Computed values

compound & space group & system & functional & remark & result & expt. \\
\hline
CsK$_{2}$Br$_{3}$ & Immm, #71 & - & DFT-PBEsol & - & bulk modulus B 14 GPa & - \\
zinc germanate & Pbam, #55 & - & DD-RSH-CAM & - & computed minimum vertical band gap 5.067 eV & Zn2GeO4 (willemite, R-3): band gap = 4.6 eV \\
GaAlP2 & Cm & on the lattice of GaAlAs2 & DFT-PBEsol & - & lowest Γ-point phonon frequency excluding acoustic modes (imaginary reported as negative) 88.34 1/cm & - \\
MgCd5Te6 & C222 & +4.5% shear strain between [010] and [001] & AM05 & - & E$_{strain}$ 3.935 meV atom⁻¹; stress in shear 0.826 GPa & - \\
MgCaTe2 & P4/mmm & - & PET-OMat-S (machine-learned potential) & - & lowest Γ-point phonon frequency excluding acoustic modes (imaginary reported as negative) 42.50 1/cm & - \\
ordered Sr$_{1.5}$Ca$_{0.5}$Ga & P4/mmm, #123 & - & DFT-HSE06 & - & cell volume per atom 35.9 Å³/atom & - \\
ordered In$_{0.6}$Ga$_{0.4}$Sb & R3m, #160 & - & DFT-PBEsol & - & lowest Γ-point phonon frequency excluding acoustic modes (imaginary reported as negative) 26.03 1/cm; isotropic average of the lattice thermal conductivity tensor at room temperature 9.134 W m⁻¹ K⁻¹; lattice thermal conductivity perpendicular to the c axis at room temperature 9.665 W m⁻¹ K⁻¹; isotopically pure lattice thermal conductivity κ$_{pure}$ at room temperature, averaged over x, y and z 9.205 W m⁻¹ K⁻¹ & - \\
CaMgSbCl & R$\bar{3}$m, #166 & - & vdW-DF3-opt1 & - & hole effective mass m$_{h}$* harmonically averaged over directions 0.430 mₑ & - \\
Ca$_{2}$SF$_{2}$ & P$\bar{3}$m1, #164 & strained +3% in shear between [0001] and [1$\bar{1}$00] & DFT-HSE06 & without LO-TO splitting & highest optical phonon frequency at Γ 332 1/cm & - \\
PrCrO3 & R-3c & - & PET-OMat-S (machine-learned potential) & - & cell volume per atom 12.1 Å³/atom & PrCrO3 (Pm-3m): volume = 11.77 Å³/atom (diffraction) \\
TlSe-type In$_{0.5}$Ga$_{0.5}$Te & - & at 2 GPa & DFT-r2SCAN & - & cell volume per atom 28.8 Å³/atom & - \\
In$_{2}$BNAs$_{2}$ & Cm, #8 & constrained to the In$_{2}$BNP$_{2}$ lattice & DFT-r2SCAN & - & mean NN distance 1.922 Å; d$_{avg}$ (As site to first-shell neighbours) 2.135 Å & - \\
YScInN$_{3}$ & I4mm, #107 & - & DFT-PBEsol & doubtful & mean electronic dielectric constant ε$_{∞}$ 10.70; static refractive index n(0) averaged over directions 3.271 & - \\
Pb$_{3}$Hf$_{2}$O$_{7}$ & I4/mmm, #139 & constrained to the Ba$_{3}$Hf$_{2}$O$_{7}$ lattice & DFT-HSE06 & - & mean NN distance 2.234 Å; d$_{avg}$ (Pb site to first-shell neighbours) 2.914 Å & - \\
InGa$_{3}$TiSb$_{5}$ & R3m, #160 & constrained to the InGa$_{3}$AlSb$_{5}$ lattice & DFT-PBEsol & - & magnetic moment 0.10 μB per atom & - \\
LaPdHgGa2 & I-4m2 & - & r²SCAN+SOC & - & electronic density of states near the Fermi level (within about 0.2 eV) 0.569 states/eV per atom & - \\
HgBe$_{4}$STe$_{4}$ & R3m, #160 & - & DFT (LDA) & doubtful: it includes the strain energy of another functional's geometry & E$_{form}$ -0.32 eV per atom & - \\
CdZn$_{2}$O$_{3}$ & Cmc2$_{1}$, #36 & - & DFT-r2SCAN & - & cell volume per atom 13.1 Å³/atom & - \\
Ti$_{2}$TaNbGe$_{2}$ & P$\bar{4}$m2, #115 & constrained to the Sc$_{2}$TaNbGe$_{2}$ lattice & revTPSS & - & computed electronic band gap 0.00 eV & - \\
iron mononitride & I4/mmm, #139 & - & DFT-PBEsol & - & magnetic moment 0.00 μB per atom & - \\
MoRuNi$_{2}$ & I$\bar{4}$m2, #119 & - & AM05 & - & cell volume per atom 12.3 Å³/atom & - \\
AgCuGa$_{2}$O$_{4}$ & P$\bar{6}$m2, #187 & biaxially strained by -3.6% in the (0001) plane & LDA+U & - & lowest Γ-point phonon frequency excluding acoustic modes (imaginary reported as negative) 39.74 1/cm & - \\
ordered Sn$_{0.25}$Ge$_{0.75}$ & R3m, #160 & (0001) in-plane biaxial strain of +1%, no out-of-plane cell relaxation & DFT-HSE06 & - & computed electronic band gap 0.00 eV & - \\
Co$_{3}$IrPt$_{8}$ & C2/m, #12 & - & MACE-MPA-0 (machine-learned potential) & - & shear modulus (VRH average) 95.10 GPa; VRH Young's modulus 254.2 GPa; highest Gamma-point phonon wavenumber of the calculated cell 197.6 1/cm; alloy formation enthalpy from the Immm parent compounds IrPt$_{2}$ and CoPt$_{2}$ -4.729 meV atom⁻¹; Voigt-Reuss-Hill Poisson ratio ν$_{VRH}$ 0.337; speed of sound (longitudinal, polycrystalline) 4.587 km s⁻¹ & - \\